Calculated properties

According to BEEF-vdW, As replacing Si in trigonal Sr3VSi2O8 (No. 164) (1-in-6 replacement) has a net spin moment of the cell of 8 μB and a largest spin moment on one atom of 2.387 μB.
According to LDA, In replacing Pd (13-fold site) in tetragonal Zr3Pd2Zn (No. 99) (1-in-8 replacement) (remark: doubtful: it includes the strain energy of another functional's geometry) has a substitution energy of 1.48 eV.
According to TM, orthorhombic HfZr3Ti4Al6 (No. 44) (remark: doubtful: it includes the strain energy of another functional's geometry) has a formation energy of -0.44 eV/atom.
At the optB86b-vdW level, In replacing Si in tetragonal Zn2SnSiP4 (No. 82) (1-in-5 replacement) (remark: doubtful: it includes the strain energy of another functional's geometry) shows a substitution energy of 1.04 eV.
According to LDA, Fe replacing Rh in cubic LiRhGa2 (No. 225) (1-in-8 replacement) (remark: doubtful) has a net spin moment of the cell of 0.816 μB.
At the r²SCAN level, a neutral Se vacancy (next to 2 Al and 1 P) in monoclinic AlPSe3 (No. 12) (30-atom simulation cell, with respect to the elemental phases) (remark: doubtful: it includes the strain energy of another functional's geometry) shows a formation energy of 1.87 eV.
According to HSEsol, rhombohedral InSbSeTe2 (No. 166) has a calculated band gap of 0.60 eV.
According to LDA, a (110) film of MoMn2Al (about 8 Å thick, with In for the outermost Al) has a magnetic moment of 0.53 μB/atom.
According to r²SCAN, Ba3SrNb2O9 (P-3m1) has a formation energy of -3.23 eV/atom.
According to EAM (force field), rhombohedral NiAgAl3 (No. 160) (remark: without LO-TO splitting) has a highest zone-center phonon of 290 cm-1.
According to r²SCAN, Br replacing Se (site 2 of 2) in monoclinic Ag2HgSiSe3Te (No. 8) (1-in-12 replacement) (remark: doubtful: a label or description may not fit the structure that was computed) has a mean distance from the doped site to its 4 nearest neighbours of 3.094 Å.
According to PBEsol, the tetragonal Ir2NiO6(100) surface (No. 136) (4.4-Å-thick slab) has a density of states within about 0.2 eV of the Fermi level of 0.603 states/eV per atom, a spin polarisation near the Fermi level of -28.35 % and a largest spin moment on one atom of 0.266 μB.
According to PBEsol, a neutral Pt vacancy (next to 2 Mo, 6 Ni and 4 Pt) in orthorhombic MoPt6Ni5 (No. 65) (36-atom simulation cell, with respect to the elemental phases) has a formation energy of 1.84 eV.
According to MACE-MPA-0 (machine-learned potential), tetragonal MgHg2Zn2Se5 (No. 119) has a bulk modulus of 46 GPa.
According to HSE06, Cu replacing Ag in orthorhombic AgGaSeTe (No. 24) (25% Cu doping) has a lattice constant a of 6.044 Å, a lattice constant b of 6.204 Å, a lattice constant c of 11.59 Å, a mean distance from the doped site to its 4 nearest neighbours of 2.581 Å and a change in volume per atom of -2.816 %.
At the r²SCAN level, the monoclinic Y3Cu4Si2(001) surface (No. 12) (23.0-Å-thick slab) shows a mean distance to the nearest neighbour of 2.554 Å, a distance between the film's outermost nuclei of 20.45 Å and a shortest distance between two atoms of 2.316 Å.
At the r²SCAN level, the tetragonal Hf2Co2Au(100) surface (No. 127) (10.4-Å-thick slab) shows a density of states within about 0.2 eV of the Fermi level of 0.979 states/eV per atom.
According to HSE06, a neutral Ti vacancy in orthorhombic Mg2TiO4 (No. 55) (cell size N_atoms = 28) has a calculated widest gap near the Fermi level of 1.474 eV, a calculated gap between filled and empty levels of 0.778 eV, a net spin moment of the cell of 4 μB and a largest spin moment on one atom of 0.709 μB.
At the r2SCAN+D4 level, the trigonal Ga2Al2P3As(11-20) surface (No. 156) (3.9-Å-thick slab) shows an ionization potential of 6.03 eV.
At the HSEsol level, the monoclinic CoCu7(010) surface (No. 11) (3.7-Å-thick slab) shows a calculated band gap of 0.00 eV.
According to r²SCAN, cubic Mg2AuAg (No. 225) has a volume of 17.6 Å³/atom.
At the HSE12s level, monoclinic Sn7Si5 (No. 6) shows a calculated widest gap near the Fermi level of 0.543 eV and a calculated gap between filled and empty levels of 0.543 eV.
According to GAM, the tetragonal Ag3CuAl2(110) surface (No. 99) (10.7-Å-thick slab) (remark: doubtful: it includes the strain energy of another functional's geometry) has a surface energy of 1.15 J/m2.
According to r²SCAN, the rhombohedral Sn2Ge3Se2Te3(11-20) surface (No. 160) (8.3-Å-thick slab) has a calculated band gap of 0.89 eV.
According to MS-B86bl, a neutral Cu vacancy in Pt2Cu2Al (R-3m) (35-atom cell, from the pure elements) (remark: doubtful: it includes the strain energy of another functional's geometry) has a formation energy of 1.27 eV.
According to PBEsol, orthorhombic Cr3Au5 (No. 65) (remark: not the ground state; doubtful: it relaxed to a cell whose proportions differ from the given one's by over 8%) has a volume of 16.3 Å³/atom.
At the PET-OMat-S (machine-learned potential) level, orthorhombic CaMg5Ag2 (No. 71) shows a lowest optical phonon at the zone centre (negative if imaginary) of 73.40 cm⁻¹.
According to r²SCAN, the tetragonal HfTi2Al2(100) surface (No. 127) (3.7-Å-thick slab) has a surface energy of 2.13 J/m2.
At the r²SCAN level, the (010) surface of HfTi2VO8 (Immm) (9.8 Å film) shows a mean distance to the nearest neighbour of 1.889 Å, a distance between the film's outermost nuclei of 9.062 Å and a shortest distance between two atoms of 1.695 Å.
According to HSE06, a (100)-oriented slab of Y2NBi (about 11 Å thick, orientation given in the ordered crystal's axes, with lutetium in place of the outermost yttrium) (remark: doubtful: the k-points may have missed a band edge, or a crossing of bands) has an electron affinity of 3.26 eV.
At the r2SCAN0 level, monoclinic Sb2SeTe2 (No. 12) shows a calculated band gap of 0.89 eV. In experiments on Sb2SeTe2 (alloy, R-3m), the band gap is 0.38 eV (4.2 K, infrared transmission).
According to HSE06, triclinic SrPt5Sb (No. 2) has a density of states within about 0.4 eV of the Fermi level of 0.481 states/eV per atom.